Computed values

| Compound | Symmetry | Functional | Result | observed |
|---|---|---|---|---|
| TlBi2GaO6 | R3 | r²SCAN | ⟨q_Bader⟩(Tl) 1.58 e; ⟨q_Bader⟩(Bi) 1.93 e; ⟨q_Bader⟩(Ga) 1.98 e; ⟨q_Bader⟩(O) -1.23 e | - |
| CuMgP2O7 | P21/c | r2SCAN+U | mean atomic volume 10.8 Å³/atom | - |
| C9H6FNO3S | P-1 | r2SCAN+rVV10 | average Bader volume of C 10.4 Å³; average Bader volume of H 6.2 Å³; average Bader volume of O 16.6 Å³; average Bader volume of N 14.8 Å³; average Bader volume of S 5.5 Å³; average Bader volume of F 14.8 Å³ | - |
| Ca3EuN2I2 | Pm | r²SCAN | electron effective mass m* 0.68 m_e | - |
| Sc6Rh5Ge | Immm | r²SCAN | σ_abs/V for a small spherical nanoparticle in water at λ = 400–700 nm 22 μm²/μm³; σ_abs/V for a small spherical nanoparticle in water at λ = 700–1350 nm 5.8 μm²/μm³ | - |
| Ag2Pb2NpO6 | C2/m | r2SCAN shifted to the HSE06 gap | long-wavelength limit of the optical refractive index n_∞ 2.07; ion-clamped dielectric constant 4.30; optical constant n at 589 nm 2.15; optical anisotropy Δn in the long-wavelength limit 0.111; refractive-index anisotropy at 589 nm 0.135; Abbe value 18 | - |
| Cs3InO3 | P21/c | r2SCAN+rVV10 shifted to the HSE06 gap | long-wavelength limit of the optical refractive index n_∞ 1.84; ion-clamped dielectric constant 3.38; optical constant n at 589 nm 1.88; optical anisotropy Δn in the long-wavelength limit 0.026; refractive-index anisotropy at 589 nm 0.029; Abbe value 25 | - |
| Sc3Rh5B2 | P4/mbm | r²SCAN | mean atomic volume 13.8 Å³/atom | volume = 13.68 Å³/atom (diffraction) |